First-principles data

Q: What does PBE+D3(BJ) give for CuInBr2I2 (P2/m)?
A: The cell length a is 6.429 Å, the unit-cell parameter b is 4.109 Å, the c is 6.774 Å, the density is 5.499 g/cm³, the mean NN distance is 2.699 Å and the conventional unit cell angle β is 92.44 degrees.

Q: What does r2SCAN give for ordered Hf₀.₂₅Zr₀.₂₅Ti₀.₅Si₀.₅Ge₀.₅ (No. 6) ((100) biaxial strain, ε = -3%)?
A: The cell length a is 7.008 Å, the unit-cell parameter b is 3.646 Å, the c is 10.07 Å, the density is 7.316 g/cm³, the mean NN distance is 2.525 Å and the shortest bond length from Ti to its first coordination sphere is 2.544 Å.

Q: What does PBE+D3(BJ) give for ordered W₀.₅Mo₀.₅S₀.₅Se₁.₅ (No. 156) ((0001) biaxial strain, ε = +3%)?
A: The cell length a is 3.344 Å, the c is 24.93 Å, the density is 7.552 g/cm³, the mean NN distance is 2.511 Å, the shortest bond length from Mo to its first coordination sphere is 2.438 Å and the longest Mo bond length in the first coordination shell is 2.550 Å.

Q: What does PBE give for C15b Laves phase MgCu₄Sn (at p = 4 GPa)?
A: The cell length a is 7.009 Å, the density is 7.663 g/cm³, the mean NN distance is 2.614 Å, the shortest bond length from Sn to its first coordination sphere is 2.907 Å, the longest Sn bond length in the first coordination shell is 3.035 Å and the volume strain εV is -3.610 %.
Measurements on MgCu4Sn (F-43m) at ambient pressure find a = 7.042 Å.

Q: What does PBEsol give for CoNiSi₄ (No. 166)?
A: The cell length a is 3.771 Å, the c is 18.49 Å, the density is 5.032 g/cm³, the mean NN distance is 2.291 Å, the shortest bond length from Co to its first coordination sphere is 2.276 Å and the longest Co bond length in the first coordination shell is 2.298 Å.

Task: estimate the LDA result for TaMoCo₄Ni₂ (No. 38) ((010) biaxial strain, ε = +0.8%).
Answer: cell length a 4.082 Å, unit-cell parameter b 5.061 Å, c 8.701 Å, density 11.64 g/cm³, mean NN distance 2.440 Å and shortest bond length from Ni to its first coordination sphere 2.410 Å

Task: estimate the PBEsol result for wurtzite ZnSe (No. 186) ((0001) biaxial strain, ε = +0.75%).
Answer: cell length a 4.009 Å, c 6.510 Å, density 5.289 g/cm³, mean NN distance 2.448 Å, shortest bond length from Zn to its first coordination sphere 2.448 Å and longest Zn bond length in the first coordination shell 2.451 Å
Experiment gives unstrained ZnSe (wurtzite, P63mc) a = 3.996 Å (298 K) and a density of 5.26 g/cm³ (300 K).

Task: estimate the rev-vdW-DF2 result for Ge2InSbTe5 (P-3m1) (+1.6% biaxial strain in the (0001) plane).
Answer: cell length a 4.301 Å, c 34.03 Å, density 6.214 g/cm³, mean NN distance 2.948 Å, shortest bond length from In to its first coordination sphere 2.952 Å and longest In bond length in the first coordination shell 3.127 Å
Measurements on unstrained Ge2InSbTe5 (trigonal, P-3m1) find a density of 6.4356 g/cm³ (X-ray density from lattice parameters).